PBEsol gives Sr substituting for Y (site 2 of 3) in LaY5N6 (space group C2/m) (1 in 20) a calculated widest gap near the Fermi level of 0.289 eV and a calculated gap between filled and empty levels of 0.000 eV.

AM05 gives Li3IrO4 (space group P-1, #2) a calculated widest gap near the Fermi level of 1.609 eV and a calculated gap between filled and empty levels of 0.183 eV.

DD-r2SCANH gives w-BN (space group P63mc) a calculated widest gap near the Fermi level of 7.436 eV and a calculated gap between filled and empty levels of 7.436 eV. Experimentally, BN (h-BN, P63/mmc) has a band gap of 6.1 eV.

r²SCAN gives ScInO3 (space group R3) a calculated widest gap near the Fermi level of 3.642 eV and a calculated gap between filled and empty levels of 3.642 eV.

r²SCAN gives a neutral O interstitial in NaAlPO4F (space group C2/c, #15) (48-atom cell) a calculated widest gap near the Fermi level of 6.139 eV and a calculated gap between filled and empty levels of 6.139 eV.

HSE06 gives a neutral vacant As site (site 2 of 6) in GaAlAs2 (space group P3m1, #156) (36-atom cell) (remark: doubtful) a calculated widest gap near the Fermi level of 0.617 eV, a net spin moment of the cell of 1 μB and a largest spin moment on one atom of 0.127 μB.

RS-DDH gives neutral Te on the Se site in Zn4SeTe3 (space group P-43m, #215) (32-atom cell) a calculated widest gap near the Fermi level of 2.080 eV and a calculated gap between filled and empty levels of 2.080 eV.

HSE06 gives Pb substituting for In (site 1 of 2) in In3AlP4 (space group I-42m) (1 in 12) a calculated widest gap near the Fermi level of 1.026 eV and a calculated gap between filled and empty levels of 0.000 eV. As measured, In3AlP4 (alloy, P63mc) has a band gap of 2.05 eV (nanostructure, 300 K, cathodoluminescence).

HSE06 predicts that rhombohedral barium metatitanate has a calculated widest gap near the Fermi level of 3.796 eV and a calculated gap between filled and empty levels of 3.796 eV. Experimentally, BaTiO3 (perovskite, P4mm) has a band gap of 3.3 eV (approximate).

ωB97X gives O-site Se in BaSr2GaO4F (space group I4/mcm, #140) (1 in 16) a calculated widest gap near the Fermi level of 9.701 eV and a calculated gap between filled and empty levels of 9.701 eV.

AK13 gives a neutral vacant O site (site 3 of 4) in TiGe3O8 (space group P2/m, #10) (48-atom cell) a calculated widest gap near the Fermi level of 1.314 eV and a calculated gap between filled and empty levels of 1.314 eV.

HSE06 predicts that Sn-site Co in K2NiF4-type dibarium stannate (1 in 5) (remark: doubtful) has a calculated widest gap near the Fermi level of 1.854 eV.

HSE06 gives a neutral F vacancy in NaBaGaF6 (space group P312) (27-atom cell) a calculated widest gap near the Fermi level of 5.168 eV, a calculated gap between filled and empty levels of 1.850 eV, a net spin moment of the cell of 1 μB and a largest spin moment on one atom of 0.148 μB.

HSE06 predicts that a neutral vacant P site in a sheet of ZnPS3 (30-atom cell) has a calculated widest gap near the Fermi level of 1.307 eV, a calculated gap between filled and empty levels of 1.221 eV, a net spin moment of the cell of 1 μB and a largest spin moment on one atom of 0.183 μB.

LDA+U predicts that Fe substituting for Ge in GeAs2Te4 (space group R-3m) (25% Fe) has a calculated widest gap near the Fermi level of 0.363 eV and a calculated gap between filled and empty levels of 0.363 eV.

HSE06 gives a neutral O interstitial in KB2SbO6 (space group R-3) (40-atom cell) a calculated widest gap near the Fermi level of 5.326 eV and a calculated gap between filled and empty levels of 5.326 eV.

DD-r2SCANH gives a neutral Re vacancy in Rb2ReFCl5 (space group I4mm) (36-atom cell) (remark: doubtful) a calculated widest gap near the Fermi level of 1.158 eV, a calculated gap between filled and empty levels of 1.158 eV, a net spin moment of the cell of 5 μB and a largest spin moment on one atom of 1.169 μB.

HSE06+D3(BJ) gives In4Ga4SSe7 (space group Cm, #8) a calculated widest gap near the Fermi level of 1.386 eV and a calculated gap between filled and empty levels of 1.386 eV.

HSE06 gives Te-site Bi (next to 3 Mo) in WMo3S2Te6 (space group Imm2, #44) (1 in 12) a calculated widest gap near the Fermi level of 0.737 eV and a calculated gap between filled and empty levels of 0.000 eV.

HSE06 predicts that Se-site Sb (next to 6 Ge) in SnGe5Se3Te3 (space group Cm, #8) (1 in 9) has a calculated widest gap near the Fermi level of 0.502 eV and a calculated gap between filled and empty levels of 0.000 eV.

r2SCAN+D3(BJ) predicts that S substituting for Se in Sr3SeTe2 (space group C2/m) (1 in 5) has a calculated widest gap near the Fermi level of 2.164 eV and a calculated gap between filled and empty levels of 2.164 eV.

DD-r2SCANH gives Si-site Cd (site 2 of 2) in 4H-carborundum (1 in 16) a calculated widest gap near the Fermi level of 1.444 eV and a calculated gap between filled and empty levels of 0.000 eV. In the lab, undoped SiC (4H, P63mc) shows a band gap of 3.23 eV (approximate).

HSE06 predicts that Sn-site Sb in SnGe5Si2 (space group I-4, #82) (1 in 5) has a calculated widest gap near the Fermi level of 0.756 eV and a calculated gap between filled and empty levels of 0.000 eV.

HSE06 predicts that As-site C (site 3 of 5) in In4Ga4P3As5 (space group Pm, #6) (1 in 10) has a calculated widest gap near the Fermi level of 0.869 eV and a calculated gap between filled and empty levels of 0.000 eV.